First-principles data

NbAu5 (space group Cmmm) / TM / atomic volume 17.2 Å³/atom
Hf2Zr3Cu (space group P4/mmm) / DFT (r2SCAN) / formation energy from the elements -0.04 eV per atom
Hf2Ge (space group I4/mcm), +4.5% shear strain between [001] and [110] / hybrid DFT (HSE06) / theoretical electronic band gap 0.00 eV; vs measured: unstrained Hf2Ge (I4/mcm): band gap 0 eV (metallic, no gap)
Ba2ErPO6 (space group Fm-3m), +1.6% uniaxial strain along [110] / PET-OMat-S (machine-learned potential) / atomic volume 13.2 Å³/atom
Hf3TiSe5Te3 (space group P3m1), at 2 GPa / rVV10 / frequency of the lowest Γ-point optical mode (negative values denote imaginary frequencies) 18.68 cm-1
Cs2HgGeSe4 (space group I-42m) / DFT (r2SCAN) / theoretical electronic band gap 1.97 eV
In4P2AsSb (space group P3m1), -3% biaxial strain in the (0001) plane / WC / atomic volume 26.9 Å³/atom
CaMgTl2Cl6 (space group R-3) / DFT (r2SCAN) / CBM effective mass 0.60 m₀
Ti3SiC (space group Pm-3m), on the lattice of Ti3GaC / DFT (PBEsol) (remark: without LO-TO splitting) / highest optical phonon frequency at Γ 698 cm-1
MoAs2 (space group C2/m), at 5 GPa / vdW-DF2 / density of states N(E) averaged over approximately EF ± 0.2 eV 0.354 states/eV per atom
MgZn4O5 (space group I4/m) / SevenNet-l3i5 (machine-learned potential) / C44 82.17 GPa / isotropic Poisson ratio (VRH) 0.326 / longitudinal wave velocity of the polycrystalline aggregate 6.482 km/s / isotropic aggregate VS 3.294 km/s / elastic Debye temperature θD 508.4 K
Na2InGaS4 (space group I-4) / DFT (r2SCAN) (remark: without LO-TO splitting) / highest optical phonon frequency at Γ 356 cm-1
CsGaCdBr6 (space group P312), on the lattice of CsScCdBr6 / hybrid DFT (HSE06) (remark: without LO-TO splitting) / highest optical phonon frequency at Γ 192 cm-1
3C-SiC (space group F-43m), +1.5% shear strain between [110] and [001] / DFT (r2SCAN) / avg. NN distance rNN 1.878 Å / d_min(C–first shell) 1.878 Å / longest C–neighbour distance in the first coordination sphere 1.895 Å
BaCaF2 (space group R-3m), +1.6% uniaxial strain along [11-20], other dimensions held / SevenNet-l3i5+D3(BJ) (machine-learned potential) / frequency of the lowest Γ-point optical mode (negative values denote imaginary frequencies) 89.23 cm-1
antiperovskite Sr3PbO, -2% biaxial strain in the (110) plane / PET-OMAD-S (machine-learned potential) (remark: without LO-TO splitting) / highest optical phonon frequency at Γ 276 cm-1